Simulation summary

compound	symmetry	case	lab value	theory	remark	result
tetragonal HfTiCu3	No. 99	1/1 SL	-	SevenNet-0 (machine-learned potential)	-	modulus of rigidity (Hill average) 27.31 GPa; VRH-averaged elastic modulus E 76.80 GPa; highest Γ-point phonon frequency of the simulation cell 283.2 cm-1; polycrystalline Poisson's ratio ν (Hill average) 0.406
ScNi4Zn	F-43m	-	-	HSE06	doubtful: it includes the strain energy of another functional's geometry	E_form -0.35 eV atom⁻¹
ZrVCN	Pmma	-	-	PBEsol	-	density of states N(E) averaged over approximately EF ± 0.4 eV 0.507 states/eV per atom; highest Γ-point phonon frequency of the simulation cell 768.3 cm-1
tetragonal FeRhPt	No. 107	-	-	PBEsol	not the ground state	unit cell dimension a 2.688 Å; c lattice constant 11.06 Å; theoretical density 14.70 g/cc; average nearest-neighbor distance ⟨dNN⟩ 2.580 Å; mean nearest-neighbour (NN) distance of rhodium for a coordination number of 12 2.670 Å
KAu2As	I-42d	-	-	HSE06	doubtful	calculated band gap Eg 1.22 eV
monoclinic ZrTiSe4	No. 12	-	-	AM05	-	density of states N(E) averaged over approximately EF ± 0.4 eV 0.281 states/eV per atom
monoclinic SrCaIr2O6	No. 12	2/2 SL	-	r²SCAN	-	volume per atom 11.8 Å3/atom
orthorhombic TiNi5	No. 65	-	-	HSE06	-	calculated band gap Eg 0.00 eV
orthorhombic Ag3Sn	No. 44	-	-	PBEsol	-	density of states N(E) averaged over approximately EF ± 0.4 eV 0.279 states/eV per atom
2H-GeC	-	-	-	M06	-	calculated band gap Eg 4.04 eV
CoNi3S4	P-43m	-	-	PET-OMat-S (machine-learned potential)	-	volume per atom 16.8 Å3/atom
trigonal TiNbC	No. 156	1/1 SL	-	MACE-MPA-0 (machine-learned potential)	-	volume per atom 13.6 Å3/atom
triclinic Cs2TeSeS4	No. 1	-	-	PBEsol	doubtful	reciprocal of the direction-averaged inverse hole effective mass 1.146 m0
tetragonal FePt4Pd3	No. 139	-	-	PBEsol	-	calculated band gap Eg 0.00 eV
HfZrNi2Au2Si4	P-4m2	1 + 1 superlattice	-	WC	-	density of states N(E) averaged over approximately EF ± 0.4 eV 0.371 states/eV per atom
RhIn2	Fm-3m	-	-	MS0	doubtful: it includes the strain energy of another functional's geometry	E_form -0.35 eV atom⁻¹
KTiO3	C2/m	-	-	HSE06	-	theoretical density 3.643 g/cc; average nearest-neighbor distance ⟨dNN⟩ 1.907 Å; unit cell dimension a 10.13 Å; cell length b 4.052 Å; c lattice constant 6.796 Å; ∠(a, c) of the conventional cell 118.1 degrees
orthorhombic CoNiAu2Cu2In2	No. 47	2/2 SL	-	r²SCAN	not the ground state	density of states N(E) averaged over approximately EF ± 0.4 eV 0.384 states/eV per atom; near-EF spin polarization -11.69 %; maximum local spin moment 1.888 Bohr magnetons
orthorhombic NiPtAl4	No. 59	2/2 SL	-	MACE-MPA-0 (machine-learned potential)	-	volume per atom 16.4 Å3/atom
orthorhombic BaIrS2	No. 63	-	-	TM	doubtful: it includes the strain energy of another functional's geometry	E_form -1.15 eV atom⁻¹
monoclinic Rb2Al2AsP	No. 13	2/2 SL	-	HSE06	-	reciprocal of the direction-averaged inverse hole effective mass 0.452 m0
hexagonal AgAu6In	No. 187	-	-	r²SCAN	doubtful: the k-mesh, or the interpolation on it, may be too coarse	density of states N(E) averaged over approximately EF ± 0.4 eV 0.255 states/eV per atom
hexagonal Al2AsP	No. 187	1/1 SL	-	GFN1-xTB (tight binding)	-	modulus of rigidity (Hill average) 29.02 GPa; VRH-averaged elastic modulus E 78.09 GPa; highest Γ-point phonon frequency of the simulation cell 281.4 cm-1; polycrystalline Poisson's ratio ν (Hill average) 0.345; longitudinal wave speed cL in a polycrystal 5.615 km/s; isotropic aggregate VS 2.729 km/s
L21 Co2FeAl	-	-	-	PET-OMat-S (machine-learned potential)	-	volume per atom 11.5 Å3/atom
CoCu2Ni2	I4mm	-	-	MACE-MPA-0 (machine-learned potential)	-	volume per atom 11.4 Å3/atom
Ni2GaSnAl	P2/m	1 + 1 superlattice	-	PET-OMat-S (machine-learned potential)	-	bulk modulus 114 GPa
orthorhombic TaNbN2	No. 51	3/3 SL	-	r²SCAN	-	mean nearest-neighbour (NN) distance of tantalum for a coordination number of 6 2.202 Å
monoclinic SiGe	No. 4	4/4 SL	-	PBEsol	-	volume per atom 19.1 Å3/atom
Ni2ZnHgGa2	P-4m2	2 + 2 superlattice	-	PBEsol	-	calculated band gap Eg 0.00 eV
delafossite AgInO2	No. 166	-	-	r²SCAN	doubtful	reciprocal of the direction-averaged inverse hole effective mass 1.195 m0
orthorhombic Cr10SnGe	No. 65	1/1 SL	-	PBEsol	-	density of states N(E) averaged over approximately EF ± 0.4 eV 0.720 states/eV per atom
orthorhombic HfPdSi	No. 62	-	volume 16.05 Å³/atom (diffraction)	PBEsol	-	volume per atom 15.8 Å3/atom